First-principles data

PbSnSe2 (P4/nmm), (100)-oriented surface, slab thickness = 8.7 Å
functional: PBEsol
computed smallest direct gap: 0.796 eV

MgPbSSe (P-6m2), neutral sulfur on the selenium site (SSe), periodic cell with 32 atoms
functional: r²SCAN0
computed largest gap near E_F: 1.995 eV
computed E_gap (HOMO-LUMO): 1.995 eV

SrMgAg2Ga2 (P-3m1), (11-20)-oriented surface, slab thickness = 9.0 Å
functional: r2SCAN
remark: doubtful
DOS near E_F (about ±0.2 eV): 0.481 states/eV per atom

InGaAsSb (P3m1), (11-20)-oriented surface, slab thickness = 4.3 Å
functional: optB88-vdW
VBM depth below vacuum: 5.23 eV

Ba2SbH (P4/nmm)
functional: r2SCAN
computed E_gap: 1.00 eV

beta-bismuth tantalate, chromium-on-bismuth substitution (CrBi) (site 1 of 2), 1 out of 4
functional: PBE0
computed largest gap near E_F: 4.446 eV
computed E_gap (HOMO-LUMO): 4.446 eV
net spin magnetic moment per cell: 3 Bohr magnetons
measured: undoped BiTaO4 (P-1): band gap = 2.77 eV (powder, UV-visible diffuse reflectance)

avogadrite (potassium fluoroborate) (Pnma), (100)-oriented surface, slab thickness = 13.0 Å
functional: r²SCAN+rVV10
remark: doubtful
computed E_gap: 8.15 eV

ZrIrGa5 (P4/mmm), neutral Ir-on-Ga antisite (11-fold site), 28-atom cell
functional: r2SCAN
average outward relaxation of the first-neighbor shell around the defect: -0.079 Å
largest atomic shift in the host crystal: 0.306 Å